marcasite-type RuP<sub>2</sub> [No. 58], +1.5% biaxial strain in the (100) plane
functional: PBEsol
remark: without LO-TO splitting
top optical phonon: 496 cm⁻¹

NiW [No. 123]
functional: PET-OMat-S (machine-learned potential)
remark: without LO-TO splitting
top optical phonon: 218 cm⁻¹

In<sub>2</sub>GaP<sub>3</sub> [No. 44], +1.6% uniaxial strain along [010]
functional: PET-OMAD-S (machine-learned potential)
remark: without LO-TO splitting
top optical phonon: 348 cm⁻¹

InGaAsSb [R3m]
functional: revPBE
remark: without LO-TO splitting
top optical phonon: 209 cm⁻¹

ZnSn3O4 [I4mm], -1% uniaxial strain along [001]
functional: PBE+D3(BJ)
remark: without LO-TO splitting
top optical phonon: 549 cm⁻¹

Sn2GeSi [Pmm2]
functional: PET-OMat-S (machine-learned potential)
remark: without LO-TO splitting
top optical phonon: 325 cm⁻¹

InGaN2 [P3m1]
functional: PBEsol
remark: without LO-TO splitting
top optical phonon: 646 cm⁻¹

hexagonal Na3Sb [P63/mmc]
functional: optB88-vdW
remark: without LO-TO splitting
top optical phonon: 200 cm⁻¹

TiWO<sub>5</sub> [No. 6]
functional: PET-OMat-S (machine-learned potential)
remark: without LO-TO splitting
top optical phonon: 805 cm⁻¹

WSe<sub>2</sub>, two-dimensional (2D) nanosheet
functional: PBEsol
remark: without LO-TO splitting
top optical phonon: 310 cm⁻¹

ordered Sn<sub>0.5</sub>Ge<sub>0.5</sub>S [No. 160]
functional: PET-OMAD-S (machine-learned potential)
remark: without LO-TO splitting
top optical phonon: 278 cm⁻¹

zinc-blende InSb
functional: PBE
remark: without LO-TO splitting
top optical phonon: 164 cm⁻¹
experimental value: highest zone-centre phonon = 180 cm⁻¹ (zinc blende, Raman spectroscopy)